Simulation summary

We ran HISS+SOC on a (010) slab of Pb2CdSeTe2 [No. 44] (6.2 Å film) (remark: doubtful: this k-mesh is coarse for a metal) and found that its VBM depth below vacuum is 4.86 eV.
We ran PBEsol on a neutral Se vacancy in a sheet of BSe (36-atom cell) and found that its EA is 3.96 eV.
When a neutral Sc vacancy (V_Sc) in ScHfPt6 [No. 123] (32-atom cell) is calculated with r2SCAN, the density of states within about 0.4 eV of the Fermi energy is 0.560 states/eV per atom.
When β-lead(II) oxide is calculated with r²SCAN+rVV10, the unit-cell parameter a is 5.922 angstrom, the lattice parameter b is 5.503 angstrom, the unit cell dimension c is 4.721 angstrom, the crystallographic density Dx is 9.636 g/cc, the mean nearest-neighbour distance is 2.233 angstrom and the mean nearest-neighbour (NN) distance of lead for a coordination number of 4 is 2.359 angstrom. Experimentally, it has a = 5.876, b = 5.476, c = 4.743 Å (diffraction, on the paper's own axes) and a density of 9.71 g/cm³ (orthorhombic).
We ran r2SCAN on Y substituting for Ba (12-fold site) in Ba3SrNb2O9 [P-3m1] (1 in 9) and found that its ΔE_sub is 1.27 eV.
When RuAl6 [No. 63] is calculated with r2SCAN, the density of states within about 0.4 eV of the Fermi energy is 0.256 states/eV per atom.
We ran rev-vdW-DF2 on PdCo2Ta4Se12 [No. 12] and found that its calculated bandgap is 0.00 eV.
We ran r2SCAN on CdIn2SiAs4 [No. 121] and found that its E_form is -0.29 eV atom⁻¹.